DFT results

compound & symmetry & system & theory & remark & ρ(300 K) [uOhm cm] & experiment \\
\hline
niobium nickel silicide NbNiSi & P-62m, #189 & - & GGA-PBEsol & - & 115.8 & - \\
Ba4AgZn intermetallic & P4/mmm, #123 & - & r²SCAN & - & 74.3 & - \\
cobalt silver silicide Co2AgSi2 & P4/mbm, #127 & lattice parameters set to Co2CuSi2 values & GGA-PBEsol & - & 10.6 & - \\
Ge1 Sc3 Te2 & P-3m1, #164 & - & r²SCAN & - & 31.9 & - \\
Ta2Al intermetallic & Fmmm, #69 & - & GGA-PBEsol & - & 19.9 & Ta2Al (P42/mnm): resistivity 462 μΩ cm \\
TiWRu4Al2 intermetallic & P4/mmm, #123 & - & GGA-PBEsol & doubtful & 25.2 & - \\
fluorite-type lutetium dihydride & - & - & GGA-PBEsol & - & 11.5 & resistivity 9.3 μΩ cm (cubic fluorite, 295 K, four-probe resistivity) \\
CuInSn intermetallic & P42/mmc, #131 & - & GGA-PBEsol & - & 7.5 & - \\
AgNiCu2 & Pmm2 & - & GGA-PBEsol & - & 3.2 & - \\
magnesium lanthanum silicide Mg2LaSi2 & P4/mmm, #123 & - & GGA-PBEsol & - & 18.6 & - \\
NbNiCuAl intermetallic & P63mc, #186 & - & GGA-PBEsol & - & 68.9 & - \\
titanium ruthenium boride Ti2RuB2 & P4/mbm, #127 & - & r²SCAN & doubtful & 29.1 & - \\
RhAl5 intermetallic & I4/mcm, #140 & - & GGA-PBEsol & - & 35.2 & - \\
AuAgCuZn intermetallic & F-43m, #216 & - & GGA-PBEsol & - & 5.8 & - \\
Ta2TiN3 & Amm2 & - & GGA-PBEsol & - & 29.2 & - \\
TaCu2Al intermetallic & P4/mmm, #123 & - & GGA-PBEsol & - & 30.0 & - \\
SrTiPd2Al intermetallic & I-4m2, #119 & lattice parameters set to SrScPd2Al values & GGA-PBEsol & - & 109.6 & - \\
potassium niobium ruthenium oxide K2NbRuO6 & Fm-3m, #225 & - & GGA-PBEsol & - & 14.9 & - \\
calcium niobium boride CaNbB4 & P6/mmm, #191 & - & GGA-PBEsol & - & 17.8 & - \\
TaMo intermetallic & Fd-3m, #227 & - & GGA-PBEsol & - & 6.1 & - \\
La2Ni2Sn & Immm & - & GGA-PBEsol & - & 52.5 & - \\
Nb2TiMo intermetallic & C2/m, #12 & - & r²SCAN & - & 23.8 & - \\
Ti2Zn2InGa intermetallic & P-6m2, #187 & - & r²SCAN & doubtful & 43.9 & - \\
Mg2PtPd & Cmmm & - & GGA-PBEsol & - & 2.9 & - \\
SrAu2MgSn intermetallic & I-4m2, #119 & lattice parameters set to SrAu2ZnSn values & r²SCAN & - & 22.7 & - \\
ordered Zr1.5Hf0.5N & Amm2, #38 & - & r²SCAN & doubtful & 29.4 & - \\
Zr4RuRh intermetallic & P4/mmm, #123 & - & r²SCAN & - & 30.1 & - \\
indium rhodium silicide InRh2Si & P4/mmm, #123 & lattice parameters set to MgRh2Si values & r²SCAN & - & 16.3 & - \\
ZrZn & P4/mmm & - & GGA-PBEsol & doubtful & 30.3 & - \\
MgHf3C & Pm-3m & - & r²SCAN & - & 28.1 & - \\
HfTi2Sn & Pmmm & - & GGA-PBEsol & - & 46.5 & - \\
CdPtSn & F-43m & - & r²SCAN & - & 7.5 & - \\